beta-Mn₂V₂O₇ (C2/m, #12) by r2SCAN+U => smaller of the donor d-orbital contribution to the VBM and the acceptor d-orbital contribution to the CBM 45 %
Al2 Eu1 Mg2 N4 (Cm, #8) by r2SCAN => maximum local magnetic moment 6.76 μB, μ0M 0.74 T, energy gain of the FM state over the most stable alternative spin configuration 3 meV per magnetic atom
O2 Te1 (P2₁/c, #14) by HSE06 => calculated smallest direct gap 3.34 eV; vs lab value: O2 Te1 (alpha-O2 Te1 (paratellurite), P41212): smallest direct gap = 3.79 eV (powder, diffuse reflectance spectroscopy)
Pd2 Se3 (Pmmn, #59) by r2SCAN+rVV10 => E_form -0.27 eV atom⁻¹
Au3 Bi4 Gd3 (I4̄3d, #220) by r2SCAN+rVV10 => net magnetization 0.00 Bohr magnetons per atom
beta-TeO₃, gap: HSE06, wavelength: 589, thickness: 500 by an independent-particle absorption spectrum (r2SCAN, shifted to HSE06's gap) => calculated optical absorption edge minus bandgap 0.43 eV, refractive index at a wavelength of 589 nm 2.14, Δn at 589 nm 0.039
Fe3 Mn1 N4 (P4̄3m, #215) by r2SCAN => volume 10.9 Å^3/atom
Ca1 F4 Mg1 (C2/c, #15) by r2SCAN => bulk modulus B0 85 GPa
Ce2 Cu6 Mn2 Zn9 (R3̄m, #166) by r2SCAN => maximum local magnetic moment 3.72 μB, μ0M 0.00 T, magnitude of the spin polarization at the Fermi level 0.0 %
Pa1 Rb1 S3 (Pm3̄m, #221) by an optimally tuned hybrid (PBE-based) => SR exact-exchange weight from optimal tuning 26.1 %, mean-square spread of the Wannier orbital chosen for optimal tuning 2.51 Å²
Lu1 O4 Sc1 Sr1 (Cmcm, #63) by r2SCAN => volume 13.7 Å^3/atom
Ag2 S4 Si1 Sr1 (I4̄2m, #121) by r2SCAN with spin-orbit coupling => VBM spin splitting (r2SCAN) 0.000 meV, αR (VBM, r2SCAN) 0.04 eV Å, spin splitting at the bottom of the conduction band with the r2SCAN meta-GGA 0.000 meV, r2SCAN Rashba coefficient αR at the CBM 0.03 eV Å, valley splitting Δv of the valence band edge at the r²SCAN level 0.000 meV
Ba1 Cu1 Nd1 Se3 (Cmcm, #63) by PBE => volume 27.5 Å^3/atom
chalcopyrite AgFeSe2 (I-42d) by r2SCAN => density 5.56 g cm⁻³, cohesive energy 3.47 eV atom⁻¹
Cs1 H2 O9 P3 (P1, #1) by r2SCAN => volume 17.1 Å^3/atom
delafossite CuFeO₂ (R3̄m, #166), compare: mixture by PBEsol against the same mixture => PBEsol energy relative to the mixture of competing phases 78 meV/atom
antiperovskite Co₃SnN by r2SCAN => volume 11.4 Å^3/atom
Ba3 S8 V2 (R3̄m, #166) by PBE => density 3.70 g cm⁻³, decomposition energy (negative if stable) -51 meV/atom, cohesive energy 4.61 eV atom⁻¹
TmNi2Ge (Pnma) by r2SCAN => volume 15.2 Å^3/atom
K2CuNiCl6 (P21/c) by r2SCAN+rVV10 => net magnetization 0.00 Bohr magnetons per atom
F4 O1 Pb3 (C2, #5) by PBE => net magnetization 0.00 Bohr magnetons per atom
Cl6 Rb3 Y1 (P2₁/c, #14) by r2SCAN+rVV10 => density 2.80 g cm⁻³, decomposition energy (negative if stable) 20 meV/atom, cohesive energy 3.98 eV atom⁻¹
N1 Na1 Zn1 (I4/mmm, #139) by r2SCAN => net magnetization 0.00 Bohr magnetons per atom
Gd2 Mo1 O5 (C2/m, #12) by PBE => volume 14.0 Å^3/atom